HSE run on BaSrOTe (#28), 2/2 superlattice finished: reciprocal of the direction-averaged inverse hole effective mass = 0.544 mₑ
MGGAC run on Sc₂B (#227) finished: calculated VBM–CBM gap = 0.00 eV
WC run on IrSiP (Pmn21) finished: atomic volume = 15.1 Å³/atom
HSE run on 2H-CuGaO2 (P63/mmc) (remark: doubtful) finished: reciprocal of the direction-averaged inverse hole effective mass = 2.583 mₑ
PET-MAD-S 1.6 (machine-learned potential) run on ordered Zr₀.₅Ti₀.₅S (#51), 1/1 superlattice finished: K0 = 124 GPa
optB88-vdW run on Li₃AgH₄Se₂S₂ (#1), 1/1 superlattice (remark: doubtful: it includes the strain energy of another functional's geometry) finished: E_f = -0.66 eV/atom
DFT-LDA run on ordered PdAl₀.₅Ga₀.₅ (#123), 2/2 superlattice finished: E_f = -0.76 eV/atom
DFT-LDA run on Au₂NiGa (#139) (remark: doubtful: it includes the strain energy of another functional's geometry) finished: E_f = -0.09 eV/atom
r²SCAN run on Co₄Fe₂AlGa (#123), 1/1 superlattice finished: E_f = -0.34 eV/atom
MACE-MPA-0 (machine-learned potential) run on AuMnS₂ (#13) finished: atomic volume = 18.5 Å³/atom
r²SCAN run on TiNbCoNiCu₂ (#164), 2/2 superlattice finished: E_f = -0.02 eV/atom
GGA-PBEsol run on Cr3Si-type Nb₃Si finished: N(E) within ~0.4 eV of EF = 1.075 states/eV per atom
GGA-PBEsol run on LaNi₂In (#51) finished: N(E) within ~0.4 eV of EF = 0.644 states/eV per atom
r²SCAN run on L12 TiAl₃ finished: E_f = -0.42 eV/atom; vs observed: TiAl3 (γ, I4/mmm): formation enthalpy = -0.3687 eV/atom
OFR2 run on Pd₂Pt₂SiGe (#156), 2/2 superlattice finished: N(E) within ~0.4 eV of EF = 0.315 states/eV per atom
HSE run on Pb₂Bi₂S₅, ultrathin sheet, bilayer, 180° twist, S above subsurface S (remark: doubtful: the run may have ended in a false, metastable or unconverged electronic or spin state) finished: valence band maximum below the vacuum level = 6.50 eV
PET-OMat-S (machine-learned potential) run on Pt₆SnPb (#166), 2/2 superlattice finished: atomic volume = 17.2 Å³/atom
DFT-LDA run on MnCoRu₄Sb₂ (#123), 1/1 superlattice finished: net magnetic moment μ = 0.65 μB/atom
rev-vdW-DF2 run on NbS₂H, ultrathin sheet, 2L, parallel, top-layer S over bottom-layer H (remark: doubtful) finished: electron affinity χ = 4.54 eV
r²SCAN run on Mg3ZnSeSTe2 (Pm), 2 + 2 superlattice finished: atomic volume = 27.8 Å³/atom
r2SCAN+rVV10 run on W2HfVS8 (Pmm2), 1 + 1 superlattice (remark: doubtful: it includes the strain energy of another functional's geometry) finished: E_f = -1.07 eV/atom
HSE run on ordered Sc₀.₅Ga₀.₅N (#26) (remark: doubtful: it includes the strain energy of another functional's geometry) finished: E_f = -1.17 eV/atom
r²SCAN run on alpha-cristobalite GeO₂ (#92) finished: electron effective mass = 0.44 mₑ
PET-OMAD-S (machine-learned potential) run on NiAs-type AlAs (#194) finished: atomic volume = 18.0 Å³/atom; vs observed: AlAs (F-43m): volume = 22.67 Å³/atom (diffraction)
GGA-PBEsol run on Tl₂Ag₂SeS (#11), 2/2 superlattice (remark: doubtful: the gap is so narrow that the bands may be inverted) finished: reciprocal of the direction-averaged inverse hole effective mass = 0.677 mₑ
HSE run on Cs₃Rb₃TeSe₅ (#157), 1/1 superlattice finished: median optical transition energy = 6.793 eV
GGA-PBEsol run on Mg₄RhNi₂Ag (#166) finished: N(E) within ~0.4 eV of EF = 0.454 states/eV per atom
GGA-PBEsol run on MoCo₂Ga (#139) finished: atomic volume = 12.1 Å³/atom
GGA-PBEsol run on NiPtAl₄ (#59), 2/2 superlattice finished: N(E) within ~0.4 eV of EF = 0.415 states/eV per atom
HSE run on Zr₆FeSe₂ (#189) finished: atomic volume = 19.1 Å³/atom
MVS run on Ti₄CrMoCo₂ (#123), 1/1 superlattice finished: net magnetic moment μ = 0.32 μB/atom
GGA-PBEsol run on ordered MoAs₀.₅P₀.₅ (#25), 1/1 superlattice finished: atomic volume = 15.0 Å³/atom